| crystal | symmetry | case | measured | theory | result |
|---|---|---|---|---|---|
| Cl₆Cs₂Ru | Fm3̄m | - | - | MACE-MPA-0 (machine-learned potential) | Γ-point frequency of the computational cell's topmost phonon branch 293.2 cm⁻¹ |
| Y2SeOF2 | P4mm | - | - | DFT-r2SCAN | Γ-point frequency of the computational cell's topmost phonon branch 555.2 cm⁻¹ |
| ordered Cs₂PtSTe₀.₅Se₀.₅ | Cm | - | - | DFT-HSE06 | Γ-point frequency of the computational cell's topmost phonon branch 310.3 cm⁻¹; E_mix (ref. Cs₂PtSSe and Cs₂PtSTe, both Imm2) 4.219 meV/atom |
| As₂Au₃H₃La₃Sb | R3 | - | - | DFT-HSE06 | Γ-point frequency of the computational cell's topmost phonon branch 1315 cm⁻¹; E_mix (ref. LaAuAsH and LaAuSbH, both P3m1) 3.042 meV/atom |
| Cu4Ag | C2/m | - | - | EAM (force field) | Γ-point frequency of the computational cell's topmost phonon branch 247.5 cm⁻¹ |
| ordered LaSe₁.₅S₀.₅ | Imm2 | - | - | DFT-r2SCAN | Γ-point frequency of the computational cell's topmost phonon branch 400.6 cm⁻¹; E_mix (ref. LaSe₂ and LaS₂, both Immm) 28.44 meV/atom |
| BaCdRh₂ | R3̄m | - | - | PET-OMat-S (machine-learned potential) | Γ-point frequency of the computational cell's topmost phonon branch 201.2 cm⁻¹ |
| BiSeBr | P21/m | - | - | r²SCAN+D3(BJ) | Γ-point frequency of the computational cell's topmost phonon branch 182.8 cm⁻¹ |
| AsBaBiSb | Cm | - | - | DFT-r2SCAN | Γ-point frequency of the computational cell's topmost phonon branch 198.6 cm⁻¹; E_mix (ref. BaAs₂Bi and BaSb₂Bi, both C2/m) 6.509 meV/atom |
| Cl₃CsSn | Pnma | - | - | DFT-r2SCAN | Γ-point frequency of the computational cell's topmost phonon branch 279.4 cm⁻¹ |
| Y2PS | C2/m | - | - | PET-OMAD-S (machine-learned potential) | Γ-point frequency of the computational cell's topmost phonon branch 324.5 cm⁻¹ |
| CGeSi₆Sn₄ | P1 | - | - | DFT-r2SCAN | Γ-point frequency of the computational cell's topmost phonon branch 632.5 cm⁻¹; E_mix (ref. Si₆CGe₅ and Si₆CSn₅, both C2) 24.85 meV/atom |
| ordered Sr₀.₅Ca₀.₅NiC | Fmmm | - | - | PET-OMat-S (machine-learned potential) | Γ-point frequency of the computational cell's topmost phonon branch 780.6 cm⁻¹; E_mix (ref. CaNiC and SrNiC, both P42/mmc) 12.45 meV/atom |
| LaBiV2O8 | I-4m2 | - | - | DFT-PBEsol | Γ-point frequency of the computational cell's topmost phonon branch 872.2 cm⁻¹; E_mix (ref. BiVO₄ and LaVO₄, both I41/amd) 5.299 meV/atom |
| Ag₃GaIn₂Te₆ | C2 | - | - | DFT-r2SCAN | Γ-point frequency of the computational cell's topmost phonon branch 202.0 cm⁻¹; E_mix (ref. AgGaTe₂ and AgInTe₂, both P4̄m2) -0.967 meV/atom |
| ordered AgI₀.₅Cl₀.₅ | P4/mmm | - | - | DFT-r2SCAN | Γ-point frequency of the computational cell's topmost phonon branch 146.6 cm⁻¹ |
| CdMgSe₃Zn | Imm2 | - | - | DFT-r2SCAN | Γ-point frequency of the computational cell's topmost phonon branch 310.0 cm⁻¹ |
| Cl₂FY | C2/c | - | - | DFT-r2SCAN | Γ-point frequency of the computational cell's topmost phonon branch 470.4 cm⁻¹ |
| CaEu₃Sn₈ | P3̄m1 | - | - | PET-OMat-S (machine-learned potential) | Γ-point frequency of the computational cell's topmost phonon branch 155.6 cm⁻¹; E_mix (ref. CaSn₂ and EuSn₂, both P3̄m1) 1.384 meV/atom |
| Cl₃CsIn | R3̄ | - | - | DFT-r2SCAN | Γ-point frequency of the computational cell's topmost phonon branch 259.0 cm⁻¹ |
| CrLiO₂ | Cmcm | - | CrLiO2 (R-3m): ordered moment = 2.68 μB (for Cr, neutron diffraction) | DFT-r2SCAN | Γ-point frequency of the computational cell's topmost phonon branch 680.1 cm⁻¹; largest on-site spin moment 2.518 Bohr magnetons |
| ordered AsSeI₀.₅Br₀.₅ | Pm | - | - | HSE06+D3(BJ) | Γ-point frequency of the computational cell's topmost phonon branch 267.8 cm⁻¹; E_mix (ref. AsSeBr and AsSeI, both P21/m) 0.354 meV/atom |
| AsCsGaH | P3m1 | - | - | DFT-r2SCAN | Γ-point frequency of the computational cell's topmost phonon branch 1664 cm⁻¹ |
| NiO | R3̄m | -2.25% uniaxial strain along [11-20] | - | SevenNet-l3i5 (machine-learned potential) | Γ-point frequency of the computational cell's topmost phonon branch 394.8 cm⁻¹; elastic strain energy 2.972 meV/atom; uniaxial tensile stress (negative in compression) -4.462 GPa |
| InMg₂NaS₃Se | Cm | - | - | DFT-HSE06 | Γ-point frequency of the computational cell's topmost phonon branch 327.5 cm⁻¹; E_mix (ref. NaMg₂InSe₄ and NaMg₂InS₄, both I4̄2m) 2.426 meV/atom |
| Cd₂KRbS₄Sr | Cm | - | - | DFT-r2SCAN | Γ-point frequency of the computational cell's topmost phonon branch 298.5 cm⁻¹; E_mix (ref. Rb₂SrCd₂S₄ and K₂SrCd₂S₄, both C2/m) 1.053 meV/atom |
| ordered CdSe₀.₅Te₀.₅ | I4̄2d | - | - | DFT-r2SCAN | Γ-point frequency of the computational cell's topmost phonon branch 178.2 cm⁻¹ |
| PbWO3 | Pm-3m | - | - | PET-OMAD-S (machine-learned potential) | Γ-point frequency of the computational cell's topmost phonon branch 701.0 cm⁻¹ |
| As₂Br₂SSe | Pm | - | - | r²SCAN+D3(BJ) | Γ-point frequency of the computational cell's topmost phonon branch 326.9 cm⁻¹; E_mix (ref. AsSeBr and AsSBr, both P21/m) 2.579 meV/atom |
| ordered Al₀.₅Ga₁.₅CO | Fmm2 | - | - | DFT-r2SCAN | Γ-point frequency of the computational cell's topmost phonon branch 782.0 cm⁻¹; E_mix (ref. Al₂CO and Ga₂CO, both P4̄m2) -11.99 meV/atom |
| BaAu5 | P6/mmm | - | - | PET-OMat-S (machine-learned potential) | Γ-point frequency of the computational cell's topmost phonon branch 154.1 cm⁻¹ |
| Zn3InAlSe3S3 | P1 | - | - | DFT-r2SCAN | Γ-point frequency of the computational cell's topmost phonon branch 433.2 cm⁻¹; E_mix (ref. Zn₃InAlSe₆ and Zn₃InAlS₆, both R3) 2.557 meV/atom |